Task: estimate the BLYP result for cubic Laves phase CePt2.
Answer: volume 20.9 Å³ per atom

Task: estimate the PBE0 result for beta-NaFeO2.
Answer: spin contribution to the Fe magnetic moment 3.74 μ_B
Measurements on it find an ordered moment of 4.2 μB (β, for Fe, 290 K).

Task: estimate the HSE06+D3 result for strontianite (SrCO3) in Pnma.
Answer: B0 66 GPa
In the lab, SrCO3 (Pnma) shows a bulk modulus of 64 GPa (Brillouin scattering).

Q: What does DD-RSH-CAM with spin-orbit coupling give for hexagonal perovskite Ba5Nb4O15 (using the r²SCAN-relaxed structure)?
A: The theoretical smallest valence-to-conduction band separation at the same k-point is 5.16 eV.
In experiments on it, the smallest direct gap is 3.9 eV (powder, diffuse reflectance).

Q: What does PBE0 give for wurtzite ZnO (using the r²SCAN-relaxed structure)?
A: The theoretical band gap is 3.21 eV.
In the lab, it shows a band gap of 3.4 eV (wurtzite, 300 K).

Task: estimate the r2SCAN0 result for LiF in Fm-3m (remark: of the electrons alone, at long wavelengths).
Answer: refractive index 1.39 and double refraction 0.000
Experiment gives it a refractive index of 1.39 (average index).

Q: What does PBE+D3 give for RuGa2 in Fddd?
A: The cell length a is 4.728 Å, the b-axis length is 8.153 Å and the cell parameter along the c axis is 8.697 Å.
In the lab, it shows a = 8.19, c = 8.712 Å (orthorhombic TiSi2 type, ceramic, powder XRD, on the paper's own axes).

Task: estimate the AM05 result for chalcopyrite CdSiP2.
Answer: cell length a 5.644 Å and cell parameter along the c axis 10.531 Å
In experiments on it, a = 5.678 Å.